First-principles data

crystal & symmetry & system & method & remark & result & measured \\
\hline
β-ZrNCl & - & - & r²SCAN+D3(BJ) & - & electron effective mass 0.81 m_e & - \\
MgSn2O4 & Imma & - & HSE06@PBE & - & computed widest gap near the Fermi level 1.541 eV; computed gap between filled and empty levels 1.541 eV & - \\
rhombohedral Sb2Se3 & - & nanosheet, 3L & DFT-LDA & doubtful: the gap is so narrow that the bands may be crossed or inverted & computed smallest direct gap 0.160 eV & bulk Sb2Se3 (Pnma): smallest direct gap = 1.22 eV \\
cubic Fe3Si & Fm-3m & - & DFT (PBE) & - & volume 11.1 Å³/atom & volume = 11.24 Å³/atom (diffraction) \\
hydrophilite (CaCl2) & - & (001) slab, film thickness 10.3 Å & DFT (PBEsol) & - & ionization potential 6.77 eV & - \\
orthorhombic K2PO3F & Pnma & neutral K vacancy (VK) (7-fold site), periodic cell with 28 atoms & DFT (PBEsol) & doubtful & net spin moment of the cell 0.395 μB; largest spin moment on one atom 0.065 μB & - \\
rhombohedral AuGaPAs & R3m & - & DFT (PBE) & - & volume 22.6 Å³/atom & - \\
monoclinic ordered In0.25Ga0.25Al0.5P(010) surface & Cm & film thickness 7.9 Å & HSE06@PBE & - & computed band gap 2.08 eV & - \\